VZrC₂ in R3̄m / r2SCAN meta-GGA / net magnetic moment: 0.00 μB per atom
ThLi₂Te₃ in C2/m / HSEsol / calculated band gap: 1.75 eV
Be₂Si₂As₃P(101) surface in C2 / r2SCAN meta-GGA / surface energy: 1.10 J/m²
NiSnB₂O₆ in R3̄ / Boltzmann equation in r²SCAN+U / mean width of the phonons, as a share of their frequency, in r2SCAN+U at 300 K: 0.9 %
MoPt2 in Immm / r²SCAN+rVV10 / volume: 15.0 Å³ per atom [experimental value: volume = 14.77 Å³/atom (diffraction)]
Al₂CaAs₂ in R3̄m / r2SCAN meta-GGA / bulk modulus: 64 GPa
AlCrO3 in C2/c / r²SCAN+U / free path beyond which half of the heat is carried at 300 K by the Boltzmann equation in r2SCAN+U: 131.2 nm / share of the heat-carrying phonons' scattering that is by four-phonon collisions at 300 K by the Boltzmann equation in r2SCAN+U: 2.9 %
Ba3SeO6 in R-3, (10-14) surface / r2SCAN meta-GGA / surface energy: 0.70 J/m²
Y₂CaTe₄ in P2/m / r²SCAN's bands fitted to HSE06's (with spin-orbit coupling) / band gap of the bands used, in HSE06 with spin-orbit coupling: 0.90 eV
La2Ru3Ge5 in Ibam / r2SCAN meta-GGA / volume: 18.7 Å³ per atom
Zn₄Te₃S in Pmn2₁ / HSEsol / calculated least direct gap: 2.30 eV / calculated band gap with spin-orbit coupling: 2.08 eV / density: 5.50 g/cm³ / energy above competing phases: 27 meV/atom
Cd₇Pt₄Sr₃ in Immm / r2SCAN meta-GGA / shear modulus: 22 GPa / Young's modulus: 59 GPa
Zn3Al2Se6 in R3 / ensemble Monte Carlo (on r²SCAN's valleys corrected by HSE06) / mean velocity of electrons over their first 50 nm at 100 kV/cm: 2.64 10⁷ cm/s / drift velocity of electrons at 100 kV/cm: 0.94 10⁷ cm/s
Ga₉Ru₃Zr₂ in Cmcm / r2SCAN meta-GGA / volume: 15.7 Å³ per atom
Cd₃Te₂Se in Imm2 / HSE06 hybrid DFT / calculated least direct gap: 1.41 eV
B2 InNi / r2SCAN meta-GGA / density: 9.54 g/cm³ / energy above competing phases: 110 meV/atom / cohesive energy: 3.62 eV/atom / states at Fermi level: 0.43 per eV per atom
HfCd₂O₄(201) surface in C2/m / r2SCAN meta-GGA (remark: perhaps lowered by a distortion) / surface energy: 0.79 J/m²
Al2GeSe in I-42d, temperature: 300, mass of: Al, mass: 7.0 / Boltzmann equation in r²SCAN, with Al's mass set to 7 / share of the lattice thermal conductivity that is tunnelling between modes at 300 K by the Boltzmann equation in r2SCAN, with one element's mass changed: 0.69 % / share of the heat-carrying phonons' scattering that is by four-phonon collisions at 300 K by the Boltzmann equation in r2SCAN, with one element's mass changed: 7.4 % / free path beyond which half of the heat is carried at 300 K by the Boltzmann equation in r2SCAN, with one element's mass changed: 202.5 nm / lattice thermal conductivity along a at 300 K by the Boltzmann equation in r2SCAN, with one element's mass changed: 36.77 W/(m K) / lattice thermal conductivity along b at 300 K by the Boltzmann equation in r2SCAN, with one element's mass changed: 36.77 W/(m K) / lattice thermal conductivity along c at 300 K by the Boltzmann equation in r2SCAN, with one element's mass changed: 32.22 W/(m K)
TaLiO₂ in P6₃/mmc / r2SCAN meta-GGA / density: 9.63 g/cm³ / energy above competing phases: -28 meV/atom / cohesive energy: 6.39 eV/atom
Ga₈FeEr₂ in P4/mmm / r2SCAN meta-GGA / density: 8.14 g/cm³ / energy above competing phases: 9 meV/atom / states at Fermi level: 0.32 per eV per atom
Rb2LaNb2O7 in Cmcm / r2SCAN meta-GGA / formation energy: -2.92 eV per atom
V₃Te₄ in C2/m / r²SCAN+rVV10 (remark: the magnetic order is undecided) / largest atomic moment: 2.15 μB / magnetisation: 0.00 T / size of the spin polarisation at Fermi level: 0.00 % / lead of parallel spins over the best other order: -3 meV per magnetic atom
Pd₂RbSe₃ in P3̄m1 / r2SCAN meta-GGA / formation energy: -0.71 eV per atom
Cs2SnP2 in Ibam / r²SCAN+rVV10 / formation energy: -0.53 eV per atom